Compound  Symmetry  Case  Theory  Remark  Result  measured
L12 TiAl3  -  uniaxial strain ∥ [110]: +0.5%  DFT (LDA)  without LO-TO splitting  highest Γ-point phonon frequency 357 cm-1  -
TiMoN2  No. 38  -  DFT-r2SCAN  -  density of states within about 0.2 eV of the Fermi energy 0.224 states/eV per atom  -
YHfPt4Ga2  No. 187  -  DFT (LDA)  -  heat of formation -1.04 eV per atom  -
GeBi2Te4  No. 166  pressure: 1.5 GPa  r²SCAN+rVV10  without LO-TO splitting  highest Γ-point phonon frequency 157 cm-1  GeBi2Te4 (R-3m) at ambient pressure: highest zone-centre phonon 159.8 cm⁻¹ (single crystal, 4 K, Raman scattering)
Ti3VRh2Pt2  No. 69  -  GAM  not the ground state; doubtful  density of states within about 0.4 eV of the Fermi energy 1.189 states/eV per atom; mixing enthalpy with respect to P4/mmm V2RhPt and P4/mmm Ti2RhPt 16.51 meV atom⁻¹  -
Cu3ZnAl2  No. 123  -  GAM  -  calculated band gap 0.00 eV  -
In2AlP2Sb  Cm  -  DFT-HSE06  -  calculated band gap 1.09 eV  -
Li3AgCl4  R3m  -  PET-OMat-S (machine-learned potential)  -  heat of formation -1.63 eV per atom  -
InGa5As6  No. 157  -  SCAN+rVV10  -  CBM effective mass 0.04 mₑ  -
LiSiNO  No. 59  in the LiTiNO lattice  DFT-r2SCAN  -  mean NN distance 1.958 Å; average Si-site bond length (6 nearest neighbors) 1.965 Å  -
CdMgZnSSe2  No. 9  -  DFT-r2SCAN  -  lowest zone-center optical phonon frequency (negative if imaginary) 47.91 cm-1; mean clamped-ion dielectric constant 5.301; long-wavelength index of refraction (isotropic average) 2.302  -
ScCuOS  No. 166  -  MACE-MPA-0 (machine-learned potential)  -  lowest zone-center optical phonon frequency (negative if imaginary) 95.99 cm-1  -
Y2AsN  No. 123  -  PET-OMat-S (machine-learned potential)  -  average volume per atom 20.1 Å³/atom  -
YWO4  No. 15  -  DFT (LDA)  -  density of states within about 0.4 eV of the Fermi energy 0.476 states/eV per atom  -
Li2In  No. 63  -  DFT-HSE06  -  calculated band gap 0.00 eV  -
CsKOsO4  No. 82  -  r²SCAN+D3(BJ)  -  static dielectric constant 4.6  -